First-principles data

phonons alone in PBEsol, at 300 K run on Zr2CN (R-3m, #166) finished: mean free path of electrons at 300 K = 9.4 nm
r2SCAN run on L12 ScGa3 finished: density = 6.25 g/cm³, energy above competing phases = -45 meV/atom, cohesive energy = 3.65 eV/atom, states at Fermi level = 0.43 per eV per atom
r²SCAN+rVV10 run on MoSe2 (C2/m, #12) finished: density = 6.66 g/cm³, energy above competing phases = 113 meV/atom, cohesive energy = 4.44 eV/atom, states at Fermi level = 0.13 per eV per atom; vs measured: MoSe2 (P63/mmc): cohesive energy = 4.55 eV per atom (heats of formation); MoSe2 (hexagonal, P63/mmc): density = 6.9 g/cm³ (298 K)
r2SCAN run on Sr3Al2N4 (Pnna, #52) finished: volume = 15.7 Å³/atom
r2SCAN run on Ti3Mo3Sn2B (P-62m, #189) finished: net magnetic moment = 0.00 μB/atom
r²SCAN+rVV10 run on NaAsTe2 (Cc, #9) finished: calculated band gap = 0.66 eV
r2SCAN run on LiTiAl2 (I4/mmm, #139) finished: density = 2.82 g/cm³, energy above competing phases = 208 meV/atom, cohesive energy = 3.51 eV/atom, states at Fermi level = 0.50 per eV per atom
r²SCAN+rVV10 run on paratellurite (TeO2) finished: volume = 14.6 Å³/atom; vs measured: volume = 14.66 Å³/atom (diffraction)
PBEsol, Reuss's bound at 300 K run on Pd2SbTe (P-6m2, #187) finished: Reuss bulk modulus at 300 K by PBEsol = 112.1 GPa
HSE06 run on AsPSe3 (P3, #143) finished: calculated least direct gap = 1.41 eV
r2SCAN run on Fe2P-type Pt2Ge (P-62m) finished: share of sunlight that a flat surface absorbs = 44 %, plasmonic quality −ε1/ε2 at 800 nm = 0.00, reflectance at 800 nm = 54 %, transmittance of daylight through a film 10 nm thick = 16 %, contrast of the reflectance between polarisations at 800 nm = 8 points, ratio of the second-greatest to the greatest of the three principal plasma energies = 0.74
r2SCAN run on RbGaO2 (Cmce) finished: formation energy = -1.99 eV/atom